Simulation summary

[GGA-PBEsol] CsCl-type RuHf: density of electronic states g(E) within roughly 0.2 eV on either side of the Fermi level = 0.230 states/eV per atom, ⟨vF⟩ = 7.217 10⁵ m/s, G_VRH = 105.0 GPa, VRH Young's modulus = 271.2 GPa, elastic stiffness constant C11 = 406.4 GPa, elastic stiffness constant C12 = 121.6 GPa
[WC] SnGeSi2O8 (Amm2) (remark: doubtful: it includes the strain energy of another functional's geometry): enthalpy of formation = -2.03 eV/atom
[PBE+D3(BJ)] W3SnSe5Te3 (Pm): density of electronic states g(E) within roughly 0.4 eV on either side of the Fermi level = 0.288 states/eV per atom
[GGA-PBE] ordered LiTa0.5Nb0.5S3 (R3): a = 6.319 Å, unit-cell parameter c = 16.93 Å, crystallographic density Dx = 4.085 g cm⁻³, mean nearest-neighbor separation = 2.373 Å, shortest Nb–neighbor distance in the first coordination shell = 2.330 Å, maximum distance from Nb to its first-shell neighbors = 2.629 Å
[rev-vdW-DF2] SnGeBi2Te5 (R3m), (0001) in-plane biaxial strain of -1.5%: strain component in the direction normal to (0001) = 1.377 %
[GW (G₀W₀@PBE)] ordered GeS0.5Se0.5 (Pmn2_1), (010) in-plane biaxial strain of +2.4%: calculated Eg (direct) = 1.558 eV; vs observed: unstrained GeS0.5Se0.5 (alloy, Pnma): smallest direct gap 1.38 eV (polarised absorption and photoreflectance)
[r²SCAN] ordered Hf0.25Zr0.25Ti0.5O2 (I-4): calculated band gap = 3.59 eV
[PET-MAD-S 1.6 (machine-learned potential)] FeB-type TiSi, (010) in-plane biaxial strain of +0.8%: atomic volume = 15.0 Å³ per atom